Q: What does PBE+U give for V₆SnPb₂O₁₈ (R3m)?
A: The average volume per atom is 13.2 Å^3/atom.

Q: What does DFT-PBEsol give for Al₂LuLaO₆ (P2₁/c)?
A: The formation enthalpy is -3.16 eV per atom.

Q: What does DFT-PBEsol give for half-Heusler PtScSb (F-43m)?
A: The density ρ is 9.553 g/cm3, the avg. NN distance r_NN is 2.733 Å, the cell length a is 6.313 Å and the average Sc-site bond length (4 nearest neighbors) is 2.733 Å.
Experimentally, it has a = 6.312 Å (powder).

Q: What does DFT-PBE give for AlGa₆Sb₇ (R3m) (+2.4% strain applied along the [0001] axis)?
A: The energy difference ΔE with respect to the unstrained lattice is 4.434 meV per atom and the uniaxial stress (tension positive) is 2.026 GPa.

Q: What does DFT (LDA) give for B2 ruthenium aluminide (Pm-3m)?
A: The average volume per atom is 12.9 Å^3/atom.
When it is measured, the volume is 13.39 Å³/atom (diffraction).

Task: estimate the LAK result for NiCo₂PtSi₈ (R3m) (remark: doubtful: it includes the strain energy of another functional's geometry).
Answer: formation enthalpy -0.23 eV per atom

Task: estimate the r2SCAN+rVV10 result for LiLaVO4 (P4/nmm) (spins ferromagnetic) (remark: doubtful: it relaxed to a cell whose proportions differ from the given one's by over 8%).
Answer: average volume per atom 11.5 Å^3/atom

Q: What does DFT-PBE give for ZnSnMg₆Se₈ (C2/m) (-3% (001) biaxial strain)?
A: The calculated electronic band gap is 0.22 eV.